{"compound": "orthorhombic FeCoP", "space_group": "Pnma, orthorhombic", "method": "DFT-r2SCAN", "maximum local magnetic moment [μB]": 2.15, "μ_0M_s [T]": 0.78, "absolute DOS spin polarization at EF [%]": 42, "energy of the lowest non-ferromagnetic order relative to the ferromagnetic state [meV per magnetic atom]": 33}
{"compound": "hexagonal TiVGeC", "space_group": "P6₃mc, hexagonal", "method": "DFT-r2SCAN", "remark": "the magnetic order is undecided", "maximum local magnetic moment [μB]": 0.39, "μ_0M_s [T]": 0.11, "absolute DOS spin polarization at EF [%]": 1, "energy of the lowest non-ferromagnetic order relative to the ferromagnetic state [meV per magnetic atom]": 2}
{"compound": "rhombohedral Gd₂Ni₇", "space_group": "R3̄m, rhombohedral", "method": "DFT-r2SCAN", "maximum local magnetic moment [μB]": 7.12, "μ_0M_s [T]": 1.16, "absolute DOS spin polarization at EF [%]": 51, "energy of the lowest non-ferromagnetic order relative to the ferromagnetic state [meV per magnetic atom]": -30, "measured": "Gd2Ni7 (phase not stated): saturation moment per atom = 1.406 μB (probably not fully saturated)"}
{"compound": "rhombohedral Ho₂Sc", "space_group": "R3̄m, rhombohedral", "method": "DFT-r2SCAN", "remark": "4f moments left out", "maximum local magnetic moment [μB]": 0.23, "μ_0M_s [T]": 0.00, "absolute DOS spin polarization at EF [%]": 0.00, "energy of the lowest non-ferromagnetic order relative to the ferromagnetic state [meV per magnetic atom]": -13}
{"compound": "cubic Ni₁₃Zn₃", "space_group": "Im3̄m, cubic", "method": "DFT-r2SCAN", "maximum local magnetic moment [μB]": 0.88, "μ_0M_s [T]": 0.49, "absolute DOS spin polarization at EF [%]": 59, "energy of the lowest non-ferromagnetic order relative to the ferromagnetic state [meV per magnetic atom]": 44}
{"compound": "tetragonal Sm₅Ir₂Tl", "space_group": "I4/mcm, tetragonal", "method": "DFT-r2SCAN", "remark": "4f moments left out", "maximum local magnetic moment [μB]": 0.04, "μ_0M_s [T]": 0.04, "absolute DOS spin polarization at EF [%]": 7}
{"compound": "triclinic MgVO₃", "space_group": "P1̄, triclinic", "method": "r²SCAN+U", "maximum local magnetic moment [μB]": 0.75, "μ_0M_s [T]": 0.00, "energy of the lowest non-ferromagnetic order relative to the ferromagnetic state [meV per magnetic atom]": -9}
{"compound": "Sr3LaMn2O8", "space_group": "Amm2", "method": "DFT-r2SCAN", "remark": "the magnetic order is undecided", "maximum local magnetic moment [μB]": 2.97, "μ_0M_s [T]": 0.44, "absolute DOS spin polarization at EF [%]": 100, "energy of the lowest non-ferromagnetic order relative to the ferromagnetic state [meV per magnetic atom]": 1}
{"compound": "triclinic NiAlMo₂O₈", "space_group": "P1, triclinic", "method": "r²SCAN+U", "maximum local magnetic moment [μB]": 1.65, "μ_0M_s [T]": 0.00, "energy of the lowest non-ferromagnetic order relative to the ferromagnetic state [meV per magnetic atom]": -32}
{"compound": "SrIrO4", "space_group": "C2/c", "method": "DFT-r2SCAN", "maximum local magnetic moment [μB]": 0.92, "μ_0M_s [T]": 0.00, "energy of the lowest non-ferromagnetic order relative to the ferromagnetic state [meV per magnetic atom]": -146}
{"compound": "rhombohedral VSiO₃", "space_group": "R3̄, rhombohedral", "method": "r²SCAN+U", "maximum local magnetic moment [μB]": 2.13, "μ_0M_s [T]": 0.00, "energy of the lowest non-ferromagnetic order relative to the ferromagnetic state [meV per magnetic atom]": -340}
{"compound": "trigonal TiCo₃Ga₂", "space_group": "P3̄m1, trigonal", "method": "DFT-r2SCAN", "maximum local magnetic moment [μB]": 1.11, "μ_0M_s [T]": 0.00, "absolute DOS spin polarization at EF [%]": 0.00, "energy of the lowest non-ferromagnetic order relative to the ferromagnetic state [meV per magnetic atom]": -37}
{"compound": "cubic MgTi₄O₈", "space_group": "F4̄3m, cubic", "method": "DFT-r2SCAN", "remark": "the magnetic order is undecided", "maximum local magnetic moment [μB]": 0.25, "μ_0M_s [T]": 0.00, "absolute DOS spin polarization at EF [%]": 0.00, "energy of the lowest non-ferromagnetic order relative to the ferromagnetic state [meV per magnetic atom]": -3}
{"compound": "orthorhombic Y₃SiO", "space_group": "Pnma, orthorhombic", "method": "DFT-r2SCAN", "remark": "the magnetic order is undecided", "maximum local magnetic moment [μB]": 0.13, "μ_0M_s [T]": 0.11, "absolute DOS spin polarization at EF [%]": 24}
{"compound": "tetragonal CsGdS₄", "space_group": "P4/nbm, tetragonal", "method": "DFT-r2SCAN", "maximum local magnetic moment [μB]": 7.00, "μ_0M_s [T]": 0.00, "energy of the lowest non-ferromagnetic order relative to the ferromagnetic state [meV per magnetic atom]": -4}
{"compound": "monoclinic Fe₈Al₂Si", "space_group": "C2/m, monoclinic", "method": "DFT-r2SCAN", "maximum local magnetic moment [μB]": 2.68, "μ_0M_s [T]": 1.74, "absolute DOS spin polarization at EF [%]": 37, "energy of the lowest non-ferromagnetic order relative to the ferromagnetic state [meV per magnetic atom]": 42}
{"compound": "YCu3Ru4O12", "space_group": "Im-3", "method": "DFT-r2SCAN", "maximum local magnetic moment [μB]": 0.83, "μ_0M_s [T]": 0.23, "absolute DOS spin polarization at EF [%]": 100}
{"compound": "rhombohedral GdCuO₂", "space_group": "R3̄m, rhombohedral", "method": "DFT-r2SCAN", "maximum local magnetic moment [μB]": 6.86, "μ_0M_s [T]": 0.00, "energy of the lowest non-ferromagnetic order relative to the ferromagnetic state [meV per magnetic atom]": -4}
{"compound": "monoclinic MnRhSb₆", "space_group": "C2/m, monoclinic", "method": "DFT-r2SCAN", "maximum local magnetic moment [μB]": 3.42, "μ_0M_s [T]": 0.00, "absolute DOS spin polarization at EF [%]": 0.00, "energy of the lowest non-ferromagnetic order relative to the ferromagnetic state [meV per magnetic atom]": -103}
{"compound": "monoclinic Ba₃Rh₂In₂", "space_group": "C2/m, monoclinic", "method": "r²SCAN+rVV10", "remark": "the magnetic order is undecided", "maximum local magnetic moment [μB]": 0.06, "μ_0M_s [T]": 0.03, "absolute DOS spin polarization at EF [%]": 2}
{"compound": "alpha-MnO₂", "method": "r²SCAN+U", "maximum local magnetic moment [μB]": 2.59, "μ_0M_s [T]": 0.00, "energy of the lowest non-ferromagnetic order relative to the ferromagnetic state [meV per magnetic atom]": -21, "measured": "MnO2 (P42/mnm): ordered moment = 2.34 μB (for Mn)"}
{"compound": "hexagonal Sc₆CoTe₂", "space_group": "P6̄2m, hexagonal", "method": "DFT-r2SCAN", "maximum local magnetic moment [μB]": 1.12, "μ_0M_s [T]": 0.00, "absolute DOS spin polarization at EF [%]": 0.00, "energy of the lowest non-ferromagnetic order relative to the ferromagnetic state [meV per magnetic atom]": -16}
{"compound": "Mn2Pd5Cu", "space_group": "Cmmm", "method": "DFT-r2SCAN", "remark": "the magnetic order is undecided", "maximum local magnetic moment [μB]": 4.13, "μ_0M_s [T]": 0.00, "absolute DOS spin polarization at EF [%]": 0.00, "energy of the lowest non-ferromagnetic order relative to the ferromagnetic state [meV per magnetic atom]": -1}
{"compound": "tetragonal HoTiGe", "space_group": "P4/nmm, tetragonal", "method": "DFT-r2SCAN", "remark": "4f moments left out", "maximum local magnetic moment [μB]": 0.73, "μ_0M_s [T]": 0.09, "absolute DOS spin polarization at EF [%]": 31, "measured": "ordered moment = 10 μB (for Ho, 2 K, neutron powder diffraction)"}
{"compound": "cubic Fe₂TiGa", "space_group": "Fm3̄m, cubic", "method": "revTPSS", "maximum local magnetic moment [μB]": 0.59, "μ_0M_s [T]": 0.21, "absolute DOS spin polarization at EF [%]": 87, "energy of the lowest non-ferromagnetic order relative to the ferromagnetic state [meV per magnetic atom]": 25}
{"compound": "monoclinic Cu₄FeGe₂S₇", "space_group": "C2, monoclinic", "method": "DFT-r2SCAN", "maximum local magnetic moment [μB]": 3.20, "μ_0M_s [T]": 0.00, "energy of the lowest non-ferromagnetic order relative to the ferromagnetic state [meV per magnetic atom]": -6}
{"compound": "MnAl₂O₄ spinel", "space_group": "Fd3̄m, cubic", "method": "DFT-HSE06", "maximum local magnetic moment [μB]": 4.01, "μ_0M_s [T]": 0.00, "energy of the lowest non-ferromagnetic order relative to the ferromagnetic state [meV per magnetic atom]": -29, "measured": "ordered moment = 3.3 μB (spinel, for Mn, neutron diffraction)"}
{"compound": "hexagonal Nb₂Mn₃Al", "space_group": "P6₃/mmc, hexagonal", "method": "DFT-r2SCAN", "maximum local magnetic moment [μB]": 2.85, "μ_0M_s [T]": 0.00, "absolute DOS spin polarization at EF [%]": 0.00, "energy of the lowest non-ferromagnetic order relative to the ferromagnetic state [meV per magnetic atom]": -185}
{"compound": "V6PdGe", "space_group": "Pm-3", "method": "DFT-r2SCAN", "maximum local magnetic moment [μB]": 0.86, "μ_0M_s [T]": 0.00, "absolute DOS spin polarization at EF [%]": 0.00, "energy of the lowest non-ferromagnetic order relative to the ferromagnetic state [meV per magnetic atom]": -6}
{"compound": "hexagonal Pr₃Co₁₃B₂", "space_group": "P6/mmm, hexagonal", "method": "DFT-r2SCAN", "remark": "4f moments left out; the magnetic order is undecided", "maximum local magnetic moment [μB]": 1.94, "μ_0M_s [T]": 0.83, "absolute DOS spin polarization at EF [%]": 57, "energy of the lowest non-ferromagnetic order relative to the ferromagnetic state [meV per magnetic atom]": 2, "measured": "saturation moment per atom = 1.16 μB"}
{"compound": "monoclinic La₅Ir₂O₁₂", "space_group": "C2/m, monoclinic", "method": "DFT-r2SCAN", "maximum local magnetic moment [μB]": 0.60, "μ_0M_s [T]": 0.00, "energy of the lowest non-ferromagnetic order relative to the ferromagnetic state [meV per magnetic atom]": -31}
{"compound": "tetragonal Rb₂CuBr₅", "space_group": "P4/mmm, tetragonal", "method": "r²SCAN+rVV10", "maximum local magnetic moment [μB]": 0.29, "μ_0M_s [T]": 0.00, "energy of the lowest non-ferromagnetic order relative to the ferromagnetic state [meV per magnetic atom]": -9}